[HSEsol] chalcopyrite AlAgS₂ [I4̄2d]: calculated widest gap near the Fermi level = 3.095 eV, calculated gap between filled and empty levels = 3.095 eV; vs measured: band gap = 3.19 eV (single crystal, 300 K, thermoreflectance)
[r²SCAN] TiIrGa5 [P4/mmm]: density of states within about 0.4 eV of the Fermi level = 0.420 states/eV per atom
[HISS] Cs2KIrF6 [Fm-3m], (110) surface, 6.4 Å film: calculated band gap = 4.28 eV
[AM05] BaNb₇O₉ (barium niobium oxide) [P4/mmm]: density of states within about 0.4 eV of the Fermi level = 0.280 states/eV per atom
[r²SCAN] Mg14InSn [P4/mmm], Cd substituting for Mg (site 2 of 5), 1 in 28: lattice constant a = 6.330 Å, lattice constant c = 8.942 Å, mean distance from the doped site to its 12 nearest neighbours = 3.155 Å, change in volume per atom = -0.639 %
[HSE06] YCo₂Si₂ (yttrium cobalt silicide) [I4/mmm], (100) face, 7.7 Å slab: density of states within about 0.2 eV of the Fermi level = 0.439 states/eV per atom
[LDA] LaVN₂ (lanthanum vanadium nitride) [P3₁21], (101̄0) face, 11.2 Å slab (remark: doubtful: it includes the strain energy of another functional's geometry): surface energy = 1.89 J/m²
[GGA-PBEsol] Al₄GaAs₂Sb₃(010) [Cm], 6.3 Å slab: surface energy = 0.69 J/m²
[r²SCAN] B2 PuSe, neutral vacant Pu site, selenium-rich, 32 atoms/cell: formation energy = -2.32 eV
[GGA-PBEsol] BaBi₂O₆ (barium bismuth oxide) [P3̄1m]: elastic constant C33 = 79.62 GPa, elastic constant C44 = 29.36 GPa, Poisson's ratio (Hill average) = 0.319, longitudinal speed of sound in a polycrystal = 4.084 km/s, transverse speed of sound in a polycrystal = 2.105 km/s, elastic Debye temperature = 271.3 K
[HISS] D022 Al₃Nb: density of states within about 0.4 eV of the Fermi level = 0.113 states/eV per atom
[HSE06] Y6AuSe5 [C2/m], (010) surface, 18.2 Å film (remark: doubtful: it includes the strain energy of another functional's geometry): surface energy = 0.89 J/m²
[WC] Zn₂HgSSe₂ [Cm]: volume = 23.6 Å³ per atom
[GGA-PBEsol] KGeF₂Cl [P2₁/m] (remark: doubtful): hole mass (harmonic mean over directions) = 0.916 m_e
[r²SCAN] CoCuCr2O8 [C2/m]: median energy of the optical transitions = 1.808 eV
[r²SCAN] Fe₂PtNi₅ intermetallic [R3m]: density of states within about 0.4 eV of the Fermi level = 0.970 states/eV per atom, spin polarisation near the Fermi level = -69.98 %, largest spin moment on one atom = 3.037 μB